## MAB phase manganese aluminum boride
DFT-r2SCAN results
shear modulus μ: 140 GPa
Young's modulus E: 314 GPa
observed: shear modulus 102 GPa (with 9 to 12 vol% of impurity phases, at 300 K, by resonant ultrasound spectroscopy, on a polycrystal), Young's modulus 243 GPa (with 9 to 12 vol% of impurity phases, at 300 K, by resonant ultrasound spectroscopy, on a polycrystal)

## Hf3ZrO (Cm)
DFT-r2SCAN results
shear modulus μ: 63 GPa
Young's modulus E: 164 GPa

## ScTiNi2Sn2 (P-4m2)
DFT-r2SCAN results
shear modulus μ: 52 GPa
Young's modulus E: 136 GPa

## Pd5ZnS (P4/mmm)
DFT-r2SCAN results
shear modulus μ: 51 GPa
Young's modulus E: 138 GPa

## Fe7PtN2 (P4/mmm)
DFT-r2SCAN results
shear modulus μ: 41 GPa
Young's modulus E: 115 GPa

## NaSr2Au4 (P-1)
DFT-r2SCAN results
shear modulus μ: 13 GPa
Young's modulus E: 36 GPa

## NiAs-type scandium monotelluride (P63/mmc)
DFT-r2SCAN results
shear modulus μ: 37 GPa
Young's modulus E: 95 GPa

## Mg2HgZnSe4 (I-42m)
DFT-r2SCAN results
shear modulus μ: 19 GPa
Young's modulus E: 51 GPa

## ZnCrN2 (Pna21)
DFT-r2SCAN results
shear modulus μ: 71 GPa
Young's modulus E: 188 GPa

## CoCrO4 (Cmcm)
DFT-r2SCAN results
shear modulus μ: 50 GPa
Young's modulus E: 125 GPa

## Ga2BiSb (I-42d)
r2SCAN+rVV10 results
shear modulus μ: 30 GPa
Young's modulus E: 75 GPa

## TcCo2In4 (P4/mmm)
DFT-r2SCAN results
shear modulus μ: 59 GPa
Young's modulus E: 147 GPa

## Sc4Ni2InSi4 (C2/m)
DFT-r2SCAN results
shear modulus μ: 76 GPa
Young's modulus E: 188 GPa

## Sc6SbSe4 (Cmcm)
DFT-r2SCAN results
shear modulus μ: 37 GPa
Young's modulus E: 96 GPa

## calcium hafnate (R3c)
DFT-r2SCAN results
shear modulus μ: 86 GPa
Young's modulus E: 221 GPa

## Ti2Co12P7 (P-6)
DFT-r2SCAN results
shear modulus μ: 112 GPa
Young's modulus E: 290 GPa